DFT results

- wurtzite aluminium nitride, point defect C_{N}, biaxial ε∥ = +2.4% on (0001), doping level 1/24: PBEsol ΔE_sub 4.77 eV
- titanium disilicide, (001)-cut slab, roughly 7 Å in thickness, outermost Si sites occupied by Al: PBE electronic DOS in a window of about ±0.2 eV centered on the Fermi energy 0.840 states/eV per atom
- SnGeSeTe (space group P4mm, tetragonal): PET-OMat-S (machine-learned potential) formation enthalpy -0.26 eV/atom
- SnGeSSe (space group Pm), sheet, 1 layer: HSE06 calculated band gap 1.87 eV
- Ir-Rh-Co compound IrRh₂Co₉ (space group P6̄2m, hexagonal): RPBE net magnetic moment μ 1.43 Bohr magnetons per atom
- Ca₃SnH₂ (calcium tin hydride) (space group Cmcm, orthorhombic): PBEsol lattice constant a 8.743 Å, b lattice parameter 11.21 Å, lattice parameter c 5.210 Å [experiment: a = 8.866, b = 11.371, c = 5.22 Å (296 K, diffraction, on the paper's own axes)]
- NbMoWS₆ (niobium molybdenum tungsten sulfide) (space group P1, triclinic), two-dimensional structure, thickness of 2 layers: PBEsol calculated band gap 0.00 eV
- ordered Cs₀.₅K₀.₅F (space group P4/mmm, tetragonal), point defect Tl_{Cs}, 1 out of 8: PBE lattice constant a 4.110 Å, lattice parameter c 5.791 Å, mean dopant–neighbour distance over the 6 closest atoms 2.810 Å, relative change in volume per atom -1.741 %
- Lu₂Pt₂BiSb (lutetium platinum bismuth antimonide) (space group R3m, rhombohedral), (112̄0) surface, t_film = 9.2 Å: PBEsol (remark: doubtful) WF 3.72 eV
- ordered Sn₀.₂₅Si₀.₂₅Ge₀.₅ (space group Fmm2, orthorhombic): PBE V/N 20.8 Å³/atom
- TaNbO₅ (tantalum niobium oxide) (space group Pmn2₁, orthorhombic), (100) surface, t_film = 5.7 Å: LDA E_vac − E_VBM 6.40 eV
- face-centered cubic aluminium: PBE V/N 16.5 Å³/atom [experiment: volume 16.60 Å³/atom (diffraction)]
- Zr₂TaTiSi₈ (zirconium tantalum titanium silicide) (space group Cm, monoclinic): SCAN (remark: doubtful: it includes the strain energy of another functional's geometry) alloy formation enthalpy from the Amm2 parent compounds ZrTiSi₄ and ZrTaSi₄ -5.868 meV/atom
- Li-La-Ag compound LiLa₃Ag₄ (space group Im3̄m, cubic): PET-OMAD-S (machine-learned potential) V/N 25.0 Å³/atom
- Nb-W-Mo compound Nb₂WMo₂ (space group R3̄m, rhombohedral), (0001) surface, t_film = 9.2 Å: PBE electronic DOS in a window of about ±0.2 eV centered on the Fermi energy 0.882 states/eV per atom
- Ta₃Se₃S (space group Cm, monoclinic): PBE electronic DOS in a window of about ±0.4 eV centered on the Fermi energy 0.467 states/eV per atom
- orthorhombic tungsten hemicarbide(010), t_film = 9.1 Å: RPBE electronic DOS in a window of about ±0.2 eV centered on the Fermi energy 0.539 states/eV per atom
- GaAl₃PSb₂As (space group Pm, monoclinic), point defect Te_{Sb} (next to 4 Al), 1 out of 8: vdW-DF-cx calculated maximum gap around the Fermi energy 0.848 eV, calculated gap between the highest occupied and lowest unoccupied levels 0.000 eV
- HfTi₂N₃ (hafnium titanium nitride) (space group Immm, orthorhombic): PBEsol electronic DOS in a window of about ±0.4 eV centered on the Fermi energy 0.396 states/eV per atom, Drude plasma energy ħω_p averaged over directions 7.106 eV, orientation-averaged ρλ product 7.188 10⁻¹⁶ Ω m², alloy formation enthalpy from the Fm3̄m parent compounds HfN and TiN 22.98 meV/atom
- wurtzite indium monoantimonide(101̄0) (space group P6₃mc, hexagonal), t_film = 4.0 Å: PBEsol calculated band gap 1.12 eV [experiment: bulk InSb (sphalerite, F-43m): band gap 0.17 eV (300 K, direct)]
- monoclinic AlGaO₃(100) (space group C2/m, monoclinic), t_film = 15.7 Å: HSE06@PBE calculated band gap 4.21 eV [experiment: AlGaO3 (alloy, R-3c): band gap 6.45 eV (film, XPS energy-loss onset)]
- Ge₂Si (space group Pm, monoclinic), point defect B_{Si} (site 2 of 4), 1 out of 8: LDA (remark: doubtful: it includes the strain energy of another functional's geometry) ΔE_sub 0.71 eV
- ordered Hf₀.₅Ti₀.₅C(101̄0) (space group R3̄m, rhombohedral), t_film = 4.6 Å: PBEsol electronic DOS in a window of about ±0.2 eV centered on the Fermi energy 0.742 states/eV per atom
- SnSi₂Ge₃(100) (space group Pmn2₁, orthorhombic), H-capped slab of thickness 4.1 Å: rev-vdW-DF2 electron affinity χ 3.20 eV
- Ta₂VC₃ (tantalum vanadium carbide) (space group C2/m, monoclinic), point defect Pb_{Ta}, 1 out of 10: LDA electronic DOS in a window of about ±0.4 eV centered on the Fermi energy 0.379 states/eV per atom
- WMoN2 (space group P3m1), Sn substituting for W (site 2 of 2), 25% Sn: LDA mean dopant–neighbour distance over the 6 closest atoms 2.636 Å, relative change in volume per atom 6.549 %
- Co-Ni-Al compound CoNi₂Al₃ (space group Cmmm, orthorhombic), (010) surface, t_film = 18.4 Å: PBE WF 4.83 eV
- Sr4HfZrSn2O12 (space group I4/m): MACE-MPA-0+D3(BJ) (machine-learned potential) V/N 13.7 Å³/atom
- CuTe₂Br(010) (space group P2₁/c, monoclinic), t_film = 9.6 Å: BLYP+D3(BJ) (remark: doubtful: it includes the strain energy of another functional's geometry) surface energy 0.58 J m-2
- GeSi₂C₂Sn (space group P3m1, trigonal): PBE electronic DOS in a window of about ±0.2 eV centered on the Fermi energy 0.168 states/eV per atom
- Co-Cu-Al compound CoCuAl₂ (space group P4/mmm, tetragonal), point defect Cu_{Co}×, calculated in a cell of 32 atoms: PBE electronic DOS in a window of about ±0.4 eV centered on the Fermi energy 0.383 states/eV per atom, near-EF spin polarization -3.95 %, maximum site-projected spin moment 0.448 Bohr magnetons
- CdHgSSe(112̄0) (space group P3m1, trigonal), t_film = 6.4 Å: r2SCAN surface energy 0.27 J m-2